Simulation summary

LaO7ScSi2 (C2)
functional: SCAN
mean electron mass: 1.95 electron masses

O6Pb2SnTi (P4/mmm)
functional: SevenNet-l3i5 (machine-learned potential)
bulk modulus: 153 GPa

PdSe2 (palladium diselenide) (Pbca)
functional: rev-vdW-DF2
density: 7.273 g/cm³
mean distance to the nearest neighbour: 2.509 Å
lattice constant a: 6.201 Å
lattice constant b: 6.222 Å
lattice constant c: 6.257 Å
mean distance from the Se site to its 3 nearest neighbours: 2.554 Å
experiment: density 6.77 g/cm³ (distorted pyrite-type orthorhombic), a = 5.741, b = 5.866, c = 7.691 Å (powder, on the paper's own axes)

Hf3Se8Ta2Te2 (P3m1)
functional: DFT-PBE
remark: doubtful: it includes the strain energy of another functional's geometry
energy of formation: -0.98 eV per atom

Mo3S4Se2, sheet, +0.5% biaxial strain in its plane
functional: HSE06@PBE
remark: doubtful
electron affinity: 3.82 eV

orthorhombic zinc germanium nitride
functional: DFT-PBEsol
calculated band gap: 1.84 eV
experiment: band gap 3.4 eV (direct)

one-dimensional long-period superstructure Cu3Pd (P4/mmm)
functional: MEAM (force field)
volume: 12.0 Å³ per atom
experiment: Cu3Pd (P4mm): volume 12.61 Å³/atom (diffraction)

As2Mg4O9 (P-3c1), ε_biax = -2.4% in the (0001) plane
functional: PET-OMAD-S (machine-learned potential)
energy relative to the unstrained cell: 13.74 meV/atom
mean in-plane stress, positive in tension: -9.353 GPa